{"compound": "zinc-blende GaN", "space_group": "F4̄3m", "method": "SevenNet-0 (machine-learned potential)", "volume [Å^3/atom]": 11.7, "observed": "GaN (P63mc): volume 11.52 Å³/atom (diffraction)"}
{"compound": "Cu-In-Bi compound CuInBi", "space_group": "I4mm", "method": "LDA", "volume [Å^3/atom]": 21.7}
{"compound": "Ge₂ZrSiO₆", "space_group": "P4/mmm", "method": "r2SCAN", "volume [Å^3/atom]": 11.8}
{"compound": "Ti₈Al₂C₃N₃", "space_group": "P3m1", "method": "PBE", "volume [Å^3/atom]": 11.8}
{"compound": "InGa₃Al₂N₆ (indium gallium aluminum nitride)", "space_group": "P3m1", "method": "LDA", "volume [Å^3/atom]": 11.5}
{"compound": "4H-ZnS", "space_group": "P6₃mc", "system": "(0001) plane strained biaxially by +3%", "method": "PBE", "volume [Å^3/atom]": 21.1, "observed": "unstrained ZnS (4-layer polytype, P63mc): volume 19.81 Å³/atom (diffraction)"}
{"compound": "InNa3Se2", "space_group": "Pmmm", "system": "at 2 GPa", "method": "WC", "remark": "doubtful: the k-mesh, or the interpolation on it, may be too coarse", "volume [Å^3/atom]": 28.6}
{"compound": "Zn₂SSe", "space_group": "R3m", "method": "Stillinger-Weber (force field)", "volume [Å^3/atom]": 21.3}
{"compound": "CdScInO₄ (cadmium scandium indium oxide)", "space_group": "R3m", "system": "ε_[0001] = -1.5%, uniaxial", "method": "SevenNet-0 (machine-learned potential)", "volume [Å^3/atom]": 14.1}
{"compound": "Pb2TiNbO6", "space_group": "P4/mmm", "method": "PBE", "volume [Å^3/atom]": 13.1}
{"compound": "Li2ZnTaO4", "space_group": "P-6m2", "method": "PBE", "volume [Å^3/atom]": 11.4}
{"compound": "Mn-Co compound MnCo", "space_group": "R3̄m", "method": "PBE", "volume [Å^3/atom]": 10.5}
{"compound": "Ru-Li-Ga compound RuLiGa₂", "space_group": "Fm3̄m", "method": "MS2", "volume [Å^3/atom]": 13.5, "observed": "volume 14.03 Å³/atom (diffraction)"}
{"compound": "Co₃Zn₂O₈ (cobalt zinc oxide)", "space_group": "P6₃mc", "system": "(0001) plane strained biaxially by -0.5%", "method": "r2SCAN", "volume [Å^3/atom]": 9.8}
{"compound": "hexagonal diamond Sn", "space_group": "P6₃/mmc", "method": "PET-OMAD-S (machine-learned potential)", "volume [Å^3/atom]": 34.8, "observed": "Sn (I41/amd): volume 27.05 Å³/atom (diffraction)"}
{"compound": "ScInAl₂N₄ (scandium indium aluminum nitride)", "space_group": "I4̄", "system": "(001) plane strained biaxially by -1%", "method": "LDA", "volume [Å^3/atom]": 12.1}